Task: estimate the GW (G0W0@r2SCAN) result for B2GaP3 (space group P3m1) (at 4 GPa).
Answer: calculated smallest direct gap 2.177 eV

Q: What does r2SCANh give for ScBiS3 (space group R3c) (+1.6% uniaxial strain along [1-100], other dimensions held)?
A: The calculated smallest direct gap is 2.523 eV, the energy relative to the unstrained cell is 1.845 meV/atom and the uniaxial stress, positive in tension is 1.486 GPa.

Q: What does hybrid DFT (HSE06) give for GaIn2N5Y2 (space group R-3m)?
A: The calculated smallest direct gap is 2.446 eV.

Task: estimate the DFT (LDA) result for Ca5O6Sr (space group C2/m) (-0.5% biaxial strain in the (001) plane).
Answer: calculated smallest direct gap 3.610 eV

Q: What does GW (G0W0@r2SCAN) give for ordered Sc0.5Al0.5N (space group P3m1) (-2.25% uniaxial strain along [11-20])?
A: The calculated smallest direct gap is 4.603 eV.

Task: estimate the TASK result for GeO2 (space group Ima2) (-1% uniaxial strain along [100]).
Answer: calculated smallest direct gap 5.816 eV
When unstrained GeO2 (rutile, P42/mnm) is measured, the band gap is 4.68 eV (10 K, optical absorption).

Q: What does TASK give for Mg5S2Te4Zn (space group P3m1) (-1.2% biaxial strain in the (0001) plane)?
A: The calculated smallest direct gap is 3.450 eV.

Q: What does AM05 give for ordered GaP0.25As0.75 (space group Pmm2)?
A: The calculated smallest direct gap is 0.755 eV.
Experimentally, GaP0.25As0.75 (alloy, F-43m) has a band gap of 1.72 eV (film, photoluminescence).